Q: What does PET-OMat-S (machine-learned potential) give for Cd$_3$PbSe$_2$Te$_2$ (Amm2, #38)?
A: The G$_{Hill}$ is 12.09 GPa, the Young's modulus E in the Hill approximation is 32.16 GPa, the ν (Hill average) is 0.330, the longitudinal wave velocity of the polycrystalline aggregate is 2.844 km s⁻¹, the polycrystalline transverse sound velocity is 1.433 km s⁻¹ and the θ$_D$ from the mean sound velocity is 148.0 K.

Q: What does PBEsol give for the (11$\bar{2}$0) Ga$_2$Mo$_3$VC$_2$ surface (P3m1, #156) (4.5 Å film) (remark: doubtful: the average over energy may be far from the value at the Fermi level itself, and can even change the other way)?
A: The DOS near E$_F$ (about ±0.2 eV) is 0.785 states/eV per atom.

Task: estimate the MS-B86bl result for the $\mathrm{Li_{Ge}}$ defect in thortveitite-type indium germanate (C2/m, #12) (1 in 6) (remark: doubtful: it includes the strain energy of another functional's geometry).
Answer: substitutional energy 5.8 eV

Task: estimate the r²SCAN result for the $\mathrm{C_{N}}$ defect (site 3 of 8) in Ti$_5$Zr$_2$HfN$_8$ (R3m, #160) (4.17% C).
Answer: a-axis lattice constant 3.094 Å, c-axis length 60.47 Å, average distance from the impurity site to the 6 nearest atoms 2.113 Å and per-atom volume change ΔV/V$_0$ 0.297 %

Task: estimate the PBEsol result for the neutral $\mathrm{C_{N}}$ defect (site 2 of 5) in WNb$_6$C$_2$N$_5$ (P1, #1) (28-atom cell).
Answer: DOS near E$_F$ (about ±0.4 eV) 0.351 states/eV per atom

Q: What does rVV10 give for 1T-PdS2 (P-3m1)?
A: The mean atomic volume is 18 Å^3/atom.
When PdS2 (Pbca) is measured, the volume is 18.99 Å³/atom (diffraction).

Task: estimate the HISS result for the (100) Ir$_2$LaGeSi surface (I4mm, #107) (16.5 Å film).
Answer: work function φ 4.3 eV

Task: estimate the r²SCAN result for the (110) Ni$_5$Sc$_4$Sr surface (P4/mmm, #123) (6.8 Å film).
Answer: γ$_{surf}$ 1.2 J m⁻²

Q: What does GAM give for the $\mathrm{Ge_{C}}$ defect in BeCN$_2$ (I$\bar{4}$m2, #119) (1 in 9)?
A: The calculated max. energy gap near E$_F$ is 2.895 eV and the calculated energy of the lowest unoccupied state relative to the highest occupied state is 2.895 eV.

Q: What does r²SCAN give for the (001) Sc$_2$As surface (P4/nmm, #129) (14.8 Å film)?
A: The γ$_{surf}$ is 1.1 J m⁻².

Task: estimate the LDA result for chromium selenide bromide (CrSeBr) (P3m1, #156).
Answer: hole effective mass (harmonic mean over directions) 1.621 mₑ, G$_{Hill}$ 19.37 GPa, Young's modulus E in the Hill approximation 48.82 GPa, single-crystal elastic constant C11 108.7 GPa, single-crystal elastic constant C12 29.04 GPa and single-crystal elastic constant C13 14.56 GPa

Task: estimate the HSE06 result for the $\mathrm{Y_{Mg}}$ defect in orthorhombic magnesium silicon nitride (Pna2$_1$, #33) (1 in 8).
Answer: substitutional energy 1.9 eV

Q: What does HSE06 give for the (11$\bar{2}$0) ZnCdBeTe$_3$ surface (P3m1, #156) (4.3 Å film)?
A: The electron affinity (EA) is 2.8 eV.

Q: What does MS-B86bl give for the (100) RuTa$_8$ surface (I4/mmm, #139) (9.7 Å film) (remark: doubtful: it includes the strain energy of another functional's geometry)?
A: The γ$_{surf}$ is 3.0 J m⁻².

Q: What does r2SCAN+SOC give for Mg2PtPd3 (Cmmm)?
A: The mean atomic volume is 15 Å^3/atom.

Task: estimate the HSE06 result for a (11$\bar{2}$0) surface slab of potassium hexafluoroplatinate(V) (KPtF$_6$) (about 7 Å thick, with Cl for the outermost F) (remark: doubtful: this k-mesh is coarse for a metal).
Answer: work function φ 7.6 eV

Task: estimate the r²SCAN result for GaIn$_2$As$_3$ (Pm, #6).
Answer: a-axis lattice constant 7.307 Å, length of lattice vector b 4.213 Å and c-axis length 10.32 Å

Task: estimate the HSE06 result for the (010) SnAu$_2$In$_2$ surface (P2$_1$/m, #11) (7.1 Å film).
Answer: work function φ 4.4 eV

Task: estimate the PBEsol result for the neutral $\mathrm{v_{Pd}}$ defect (13-fold site) in Zn$_2$Pd$_5$Mg (I4/mmm, #139) (32-atom cell, from the pure elements).
Answer: formation enthalpy 1.6 eV

Task: estimate the mBEEF result for the $\mathrm{Pt_{Mg}}$ defect in bridgmanite (magnesium metasilicate) (Pnma, #62) (1 in 8) (remark: doubtful: it includes the strain energy of another functional's geometry).
Answer: substitutional energy 9.9 eV

Q: What does r²SCAN give for WTa$_3$C$_4$ (C2/m, #12)?
A: The DOS near E$_F$ (about ±0.4 eV) is 0.336 states/eV per atom.

Q: What does PBEsol give for Pt$_2$CoFe (Cm, #8)?
A: The minimum nearest-neighbour distance is 2.527 Å.

Q: What does r²SCAN give for GaCoRuMn (F$\bar{4}$3m, #216)?
A: The DOS near E$_F$ (about ±0.4 eV) is 0.822 states/eV per atom, the spin polarization P close to the Fermi level is 57.48 % and the largest local spin magnetic moment μ$_{spin}$ is 3.039 Bohr magnetons.

Q: What does PBEsol give for Ga$_2$SiSe (I$\bar{4}$2d, #122)?
A: The compression modulus is 63 GPa.

Task: estimate the PBEsol result for GaFe$_4$W$_3$ (Pmmm, #47) (remark: doubtful).
Answer: compression modulus 253 GPa

Task: estimate the PBEsol result for the neutral $\mathrm{v_{Cs}}$ defect in Ni$_2$CsF$_6$ (I4$_1$/amd, #141) (36-atom cell, from the pure elements).
Answer: formation enthalpy 4.8 eV

Q: What does PBEsol+SOC give for Pt$_3$Fe (I4/mmm, #139)?
A: The magnetic moment per atom is 0.9 μ_B/atom.
In experiments on Fe0.25Pt0.75 (alloy, Fm-3m), the saturation moment per atom is 0.94 μB (4.2 K, magnetization).

Q: What does r²SCAN give for the $\mathrm{Ga_{Zn}}$ defect (site 2 of 3) in Zn$_3$Cd$_2$Mg$_3$Se$_8$ (Pm, #6) (1 in 6)?
A: The substitutional energy is 1.3 eV.

Task: estimate the HISS+SOC result for a (010) film of Al2Cu (about 8 Å thick ({110} on the underlying cubic axes), with Co for the outermost Cu).
Answer: calculated electronic band gap 0.0 eV

Task: estimate the HSE06 result for the (010) Au$_2$SrSiSe$_4$ surface (I222, #23) (19.3 Å film).
Answer: γ$_{surf}$ 0.3 J m⁻²

Task: estimate the MS-B86bl result for a neutral Ga-on-Sb antisite (site 3 of 6) in InGa5Sb6 (P1) (24-atom cell).
Answer: calculated energy of the lowest unoccupied state relative to the highest occupied state 0.000 eV

Task: estimate the r2SCAN-L result for the neutral $\mathrm{v_{Ni}}$ defect in NiCo$_2$TiSi$_5$ (P3m1, #156) (36-atom cell, from the pure elements) (remark: doubtful: it includes the strain energy of another functional's geometry).
Answer: formation enthalpy 2.5 eV